When Ta3MnS8 in R-3m is calculated with r2SCAN+rVV10, the net magnetization is 0.35 μB/atom.

We ran DFT-LDA on Al3PAs2 in P3m1 and found that its directionally averaged hole effective mass (harmonic mean) is 0.278 m_0.

When Sr2AgAuPd2Si4 in C222 is calculated with r2SCAN meta-GGA, the density is 6.972 g cm⁻³, the average nearest-neighbor distance ⟨dNN⟩ is 2.641 Å, the a is 6.192 Å, the unit-cell edge length b is 10.01 Å, the lattice parameter c is 6.187 Å and the average of the 4 shortest interatomic distances from the Pd site is 2.546 Å.

We ran PET-OMat-S+D3(BJ) (machine-learned potential) on CuSi2P3 in Imm2 and found that its lowest zone-centre optic mode frequency (negative when imaginary) is 92.94 cm^-1, its orientation-averaged phonon thermal conductivity at room temperature is 21.01 W/(m K) and its isotropic average of the lattice thermal conductivity tensor at room temperature in the absence of isotopic disorder is 21.28 W/(m K).

We ran DFT (PBEsol) on Zr2AuCu in P4/mmm and found that its D(E) averaged from about 0.2 eV below to about 0.2 eV above EF is 1.155 states/eV per atom, its mean Fermi speed is 2.680 10⁵ m/s, its GH is 21.18 GPa, its isotropic Young's modulus in the Voigt–Reuss–Hill (VRH) scheme is 60.49 GPa, its unscreened plasma energy averaged over polarisation directions is 4.437 eV and its bare in-plane plasma frequency ωp,ab is 4.172 eV.

We ran MACE-MPA-0 (machine-learned potential) on VMnRu2 in P4/mmm and found that its lowest zone-centre optic mode frequency (negative when imaginary) is 83.73 cm^-1.

We ran HISS on Fr2Na3I5 in C2/m and found that its calculated bandgap energy is 4.71 eV.

When Cr4Ga in I4/m is calculated with RPA@r2SCAN, the heat of formation is -0.05 eV atom⁻¹.

When Rb3Ag2AuCl6 in C2/m is calculated with DFT (PBEsol) (remark: doubtful), the directionally averaged hole effective mass (harmonic mean) is 3.110 m_0.

We ran HSE06 hybrid DFT on Cs2TiI6 in Fm-3m and found that its calculated direct gap Eg,dir is 1.975 eV.

We ran MS-PBEl on pyrite-type MgO2 (biaxially strained by -0.5% in the (001) plane) and found that its energy relative to the unstrained structure is 0.557 meV/atom and its average in-plane stress (tensile positive) is -1.379 GPa.

We ran HSE06 hybrid DFT on Ta4GaC2As in P-6m2 and found that its heat of formation is -0.68 eV atom⁻¹.

We ran r2SCAN meta-GGA on GaAlN2 in P3m1 and found that its heat of formation is -1.18 eV atom⁻¹.

When Sn2S3Se in Ima2 (-2% biaxial strain in the (001) plane) is calculated with DFT (PBEsol), the energy relative to the unstrained structure is 5.338 meV/atom and the average in-plane stress (tensile positive) is -1.824 GPa.

When InP in I4/m (at p = 1 GPa) is calculated with DFT (PBEsol), the a is 10.16 Å, the lattice parameter c is 3.224 Å, the density is 5.820 g cm⁻³, the average nearest-neighbor distance ⟨dNN⟩ is 2.558 Å, the d_min(In–first shell) is 2.869 Å and the largest In–ligand distance in the first coordination shell is 3.224 Å. Experimentally, InP (F-43m) at ambient pressure has a density of 4.79 g/cm³ (300 K).

When LiNbO3-type MgTiO3 in R3c (-0.5% uniaxial strain along [0001]) is calculated with r2SCAN meta-GGA, the a is 5.073 Å, the lattice parameter c is 13.66 Å, the density is 3.932 g cm⁻³, the average nearest-neighbor distance ⟨dNN⟩ is 1.895 Å, the d_min(Ti–first shell) is 1.859 Å and the largest Ti–ligand distance in the first coordination shell is 1.859 Å. Measurements on MgTiO3 (LiNbO3-type, R3c) find a = 5.077, c = 13.716 Å (quenched from 21 GPa and 1600 °C, measured at ambient pressure, powder X-ray diffraction). Measurements on unstrained MgTiO3 (R-3) find a density of 4 g/cm³.

When Nb2Mn3Ge in R-3m is calculated with r2SCAN meta-GGA, the a is 4.934 Å, the lattice parameter c is 12.09 Å, the density is 8.269 g cm⁻³ and the average nearest-neighbor distance ⟨dNN⟩ is 2.608 Å.

When RbLi5H4At2 in C222 is calculated with r2SCAN meta-GGA, the directionally averaged hole effective mass (harmonic mean) is 1.236 m_0.

When Sc3Cu2Zn in P4/mmm is calculated with DFT-LDA (remark: without LO-TO splitting), the top zone-centre optical mode is 242 cm^-1.

We ran r2SCAN meta-GGA on ordered In0.5Al0.5N in R3m (biaxially strained by +3% in the (10-10) plane) and found that its energy relative to the unstrained structure is 22.82 meV/atom and its average in-plane stress (tensile positive) is 9.281 GPa.

When BaAg2PtAu in I4mm is calculated with r2SCAN meta-GGA, the ρλ along the c-axis is 13.29 10⁻¹⁶ Ω m².

We ran DFT-LDA on CaSn3Se4 in Pm-3m (remark: doubtful) and found that its mixing energy relative to SnSe and CaSe in the Fm-3m structure is 15.96 meV/atom.

We ran r2SCAN meta-GGA on K2Sr2AsP in P-4m2 and found that its cell volume per atom is 35.0 Å^3/atom.

When CsCl-type TiRu (shear strain of +4.5% between the [001] and [110] directions) is calculated with HSE06 hybrid DFT, the lowest zone-centre optic mode frequency (negative when imaginary) is 219.2 cm^-1.

We ran DFT (PBEsol) on CsKGeCl6 in F-43m (remark: without LO-TO splitting) and found that its top zone-centre optical mode is 305 cm^-1.

When CuAgCdGeTe4 in I-4 is calculated with PET-OMAD-S (machine-learned potential), the GH is 16.41 GPa, the isotropic Young's modulus in the Voigt–Reuss–Hill (VRH) scheme is 44.20 GPa, the maximum zone-centre vibrational frequency of the computational cell is 214.4 cm^-1, the mixing energy relative to Cu2CdGeTe4 and Ag2CdGeTe4 in the I-42m structure is -1.052 meV/atom, the Poisson's ratio (Hill) is 0.347 and the aggregate compressional wave velocity VP is 3.397 km/s.

When ordered Si0.75Ge0.25O2 in P-4 is calculated with r2SCAN meta-GGA, the maximum zone-centre vibrational frequency of the computational cell is 1157 cm^-1 and the mixing energy relative to SiO2 and GeO2 in the I-42d structure is 9.712 meV/atom.

We ran r2SCAN meta-GGA on kesterite Cu2ZnSnSe4 in I-4 (biaxially strained by +1% in the (100) plane) (remark: without LO-TO splitting) and found that its top zone-centre optical mode is 223 cm^-1. Measurements on unstrained Cu2ZnSnSe4 (I-4) find a highest zone-centre phonon of 236 cm⁻¹ (powder, Raman).

When Co2B in I4/mcm is calculated with PBEsol+DMFT, the largest screened d-shell local moment in the paramagnetic phase is 0.463 Bohr magnetons, the largest instantaneous d-shell magnetic moment is 1.493 Bohr magnetons and the QP mass enhancement is 1.777.

We ran MS-PBEl on ScCu2In in Fm-3m (at the lattice parameters of GdCu2In) and found that its D(E) averaged from about 0.2 eV below to about 0.2 eV above EF is 0.402 states/eV per atom and its mean Fermi speed is 6.150 10⁵ m/s.

When HfMoSi2C4 in P3m1 (-1% biaxial strain in the (0001) plane) is calculated with SOGGA11, the energy relative to the unstrained structure is 3.309 meV/atom and the average in-plane stress (tensile positive) is -4.202 GPa.

When L12 TiAl3 in Pm-3m (shear strain of +3% between the [110] and [001] directions) is calculated with DFT (PBEsol), the calculated bandgap energy is 0.00 eV. When unstrained TiAl3 (phase not stated) is measured, the band gap is 0 eV (metallic, no gap).